With r²SCAN, we obtain for F_O (site 2 of 3) in Sr2Sb2O7 weberite (on 1 of 28 sublattice sites) a calculated max. energy gap near E_F of 1.904 eV and a calculated HOMO-LUMO gap of 0.000 eV. In experiments on undoped Sr2Sb2O7 (weberite, Imma), the band gap is 4.0 eV.
Calculations on Pb substituting for Mg in EuMg2H6 in P4/mmm (1 in 8) with HSE (remark: doubtful) yield a calculated max. energy gap near E_F of 1.373 eV, a calculated HOMO-LUMO gap of 1.373 eV, a total magnetic moment per cell of 28 μ_B and a largest on-site spin moment of 6.841 μ_B.
Calculations on Sr3IrO6 in No. 14 with HSE12 (remark: not the ground state) yield a calculated max. energy gap near E_F of 2.227 eV, a calculated HOMO-LUMO gap of 2.227 eV and a largest on-site spin moment of 1.532 μ_B.
Calculations on neutral V_S (site 1 of 3) in Zn7S5Se2 in No. 44 (28-atom supercell) with DSH yield a calculated max. energy gap near E_F of 2.839 eV and a calculated HOMO-LUMO gap of 2.839 eV.
With r²SCAN, we obtain for Al_Ge (site 2 of 9) in Ge9Si5 in No. 8 (on 1 of 27 sublattice sites) a calculated max. energy gap near E_F of 0.383 eV and a calculated HOMO-LUMO gap of 0.000 eV.
With HSE, we obtain for Ca2CdO3 in P-3m1 a calculated max. energy gap near E_F of 3.860 eV and a calculated HOMO-LUMO gap of 3.860 eV.
Calculations on neutral V_Au in BaGdAuSe3 in No. 63 (36-atom supercell) with HISS (remark: doubtful: the k-mesh, or the interpolation on it, may be too coarse) yield a calculated max. energy gap near E_F of 2.109 eV.
Calculations on ordered Ga0.75Al0.25Sb in No. 20 with DD-RSH-CAM+SOC yield a calculated max. energy gap near E_F of 0.751 eV and a calculated HOMO-LUMO gap of 0.751 eV.
Calculations on Nb substituting for Pt in Sr3CuPtO6 in C2/c (1 in 4) with optPBE-vdW (remark: not the ground state) yield a calculated max. energy gap near E_F of 1.334 eV and a calculated HOMO-LUMO gap of 0.000 eV.
Calculations on neutral Ti_i in CaPbTi2O6 in No. 38 (40-atom supercell) with HISS yield a calculated max. energy gap near E_F of 2.113 eV, a calculated HOMO-LUMO gap of 0.934 eV and a largest on-site spin moment of 1.007 μ_B.
Calculations on Br substituting for I in ThPbI6 in P-31c (1 in 24) with HSE yield a calculated max. energy gap near E_F of 3.070 eV and a calculated HOMO-LUMO gap of 3.070 eV.
Calculations on TlCoB2O6 in No. 148 with HSE yield a calculated max. energy gap near E_F of 3.757 eV and a calculated HOMO-LUMO gap of 3.757 eV.
With DD-r2SCANH, we obtain for Te_Cl (4-fold site) in KCl3 in No. 2 (on 1 of 24 sublattice sites) (remark: doubtful) a calculated max. energy gap near E_F of 3.211 eV.
With HSE, we obtain for Pb_Ag (5-fold site) in Ag2HPO4 in No. 151 (on 1 of 6 sublattice sites) a calculated max. energy gap near E_F of 2.234 eV and a calculated HOMO-LUMO gap of 0.000 eV.
Calculations on Al substituting for Zn (site 2 of 3) in MgZnO2 in Pmm2 (1 in 8) with LDA yield a calculated max. energy gap near E_F of 1.606 eV and a calculated HOMO-LUMO gap of 0.000 eV. When MgZnO2 (alloy, P63mc) is measured, the band gap is 4.5 eV (film).
With HSE, we obtain for Cs2AgAuTe2 in No. 187 a calculated max. energy gap near E_F of 0.231 eV and a calculated HOMO-LUMO gap of 0.231 eV.